* Co2ZrGe2 (I4/mmm, no. 139): LDA (remark: without LO-TO splitting) maximum zone-center phonon frequency (no LO-TO splitting) 345 1/cm
* YSc2GaN4 (Pmm2), on the lattice of YIn2GaN4: PBEsol (remark: without LO-TO splitting) maximum zone-center phonon frequency (no LO-TO splitting) 590 1/cm
* wolframite-type NiMoO4 (P2/c), +1% biaxial strain in the (010) plane: MACE-MPA-0 (machine-learned potential) (remark: not the ground state; without LO-TO splitting) maximum zone-center phonon frequency (no LO-TO splitting) 789 1/cm; vs observed: unstrained NiMoO4 (P2/c): highest zone-centre phonon 852 cm⁻¹ (polycrystal, 295 K, Raman spectroscopy)
* BeHg2Zn2S5 (R3m, no. 160): PET-MAD-S 1.6 (machine-learned potential) (remark: without LO-TO splitting) maximum zone-center phonon frequency (no LO-TO splitting) 617 1/cm
* Mg2IrAl3 (P63/mmc): PET-OMat-S (machine-learned potential) (remark: without LO-TO splitting) maximum zone-center phonon frequency (no LO-TO splitting) 477 1/cm
* RbHS (P2_1/m, no. 11), biaxial ε∥ = +1.5%, (010) plane: r2SCAN+D3(BJ)-ATM (remark: without LO-TO splitting) maximum zone-center phonon frequency (no LO-TO splitting) 2658 1/cm
* LiFe2IO6 (R3, no. 146): r²SCAN (remark: without LO-TO splitting) maximum zone-center phonon frequency (no LO-TO splitting) 663 1/cm
* ordered Mg0.2Hg0.8S0.8Se0.2 (R3m, no. 160), biaxial ε∥ = -1.6%, (0001) plane: PBEsol (remark: without LO-TO splitting) maximum zone-center phonon frequency (no LO-TO splitting) 357 1/cm
* MgTlAsCl6 (P312): HSE06 (remark: without LO-TO splitting) maximum zone-center phonon frequency (no LO-TO splitting) 302 1/cm
* Ag2InSnSb2 (R3m), -0.75% uniaxial strain along [0001]: r²SCAN (remark: without LO-TO splitting) maximum zone-center phonon frequency (no LO-TO splitting) 136 1/cm
* cubic GaN: PET-OMat-S (machine-learned potential) (remark: without LO-TO splitting) maximum zone-center phonon frequency (no LO-TO splitting) 513 1/cm; vs observed: highest zone-centre phonon 552 cm⁻¹
* InGa4P2As3 (R3m), +2.4% biaxial strain in the (0001) plane: r²SCAN (remark: without LO-TO splitting) maximum zone-center phonon frequency (no LO-TO splitting) 366 1/cm
* CaPtNiGa2 (I-4m2, no. 119): SevenNet-l3i5 (machine-learned potential) (remark: doubtful: it relaxed to a cell whose proportions differ from the given one's by over 8%; without LO-TO splitting) maximum zone-center phonon frequency (no LO-TO splitting) 218 1/cm
* HfV2C2 (R-3m, no. 166): r²SCAN (remark: without LO-TO splitting) maximum zone-center phonon frequency (no LO-TO splitting) 625 1/cm
* hexagonal TiB2: HSEsol (remark: without LO-TO splitting) maximum zone-center phonon frequency (no LO-TO splitting) 931 1/cm
* V2GaC (P63/mmc), +3.6% uniaxial strain along [11-20], other dimensions held: PET-OMat-S (machine-learned potential) (remark: without LO-TO splitting) maximum zone-center phonon frequency (no LO-TO splitting) 671 1/cm
* ZnZrO3 (Pnma, no. 62): SevenNet-0 (machine-learned potential) (remark: without LO-TO splitting) maximum zone-center phonon frequency (no LO-TO splitting) 702 1/cm
* CaPd2PSb (I4mm, no. 107): MACE-MPA-0 (machine-learned potential) (remark: without LO-TO splitting) maximum zone-center phonon frequency (no LO-TO splitting) 246 1/cm
* AlInWO6 (P312, no. 149), +2% equibiaxial strain in (10-10), other strain components zero: PBEsol (remark: without LO-TO splitting) maximum zone-center phonon frequency (no LO-TO splitting) 789 1/cm
* Ti3SO5 (P31m, no. 157): SevenNet-0+D3(BJ) (machine-learned potential) (remark: without LO-TO splitting) maximum zone-center phonon frequency (no LO-TO splitting) 532 1/cm
* Ti2Sn3S7Se3 (P3m1, no. 156): rVV10 (remark: without LO-TO splitting) maximum zone-center phonon frequency (no LO-TO splitting) 342 1/cm
* Zr3MoPt2 (P4/mmm, no. 123): PET-OMat-S (machine-learned potential) (remark: without LO-TO splitting) maximum zone-center phonon frequency (no LO-TO splitting) 213 1/cm
* Cr5Pb (Cmmm, no. 65): PBEsol (remark: doubtful; without LO-TO splitting) maximum zone-center phonon frequency (no LO-TO splitting) 334 1/cm
* KRhSe2 (R3m, no. 160), biaxial ε∥ = +1.5%, (0001) plane: HSE06 (remark: without LO-TO splitting) maximum zone-center phonon frequency (no LO-TO splitting) 246 1/cm
* BaO (P6_3/mmc, no. 194): PBEsol (remark: without LO-TO splitting) maximum zone-center phonon frequency (no LO-TO splitting) 263 1/cm; vs observed: BaO (Fm-3m): highest zone-centre phonon 146 cm⁻¹ (infrared TO mode)
* NaBiF6 (P312, no. 149): PBEsol (remark: without LO-TO splitting) maximum zone-center phonon frequency (no LO-TO splitting) 542 1/cm
* SnGe2SiO8 (Immm): PET-OMAD-S (machine-learned potential) (remark: without LO-TO splitting) maximum zone-center phonon frequency (no LO-TO splitting) 844 1/cm
* 2H-NbSe2, +4.5% shear, axes [1-100] and [0001]: r2SCAN+D3(BJ) (remark: without LO-TO splitting) maximum zone-center phonon frequency (no LO-TO splitting) 301 1/cm
* delafossite LaCuO2 (R-3m, no. 166): r²SCAN (remark: without LO-TO splitting) maximum zone-center phonon frequency (no LO-TO splitting) 650 1/cm; vs observed: highest zone-centre phonon 652 cm⁻¹ (3-layer polytype, powder, Raman)
* ordered AuAlSe1.5Te0.5 (C2, no. 5): PET-MAD-S 1.6 (machine-learned potential) (remark: without LO-TO splitting) maximum zone-center phonon frequency (no LO-TO splitting) 363 1/cm
* SnO2 (Pbca, no. 61), biaxial ε∥ = +1%, (001) plane: SevenNet-l3i5 (machine-learned potential) (remark: without LO-TO splitting) maximum zone-center phonon frequency (no LO-TO splitting) 640 1/cm; vs observed: unstrained SnO2 (rutile, P42/mnm): highest zone-centre phonon 782 cm⁻¹ (single crystal, B2g, Raman active)
* NbAu2 (I4/mmm, no. 139): vdW-DF3-opt1 (remark: without LO-TO splitting) maximum zone-center phonon frequency (no LO-TO splitting) 190 1/cm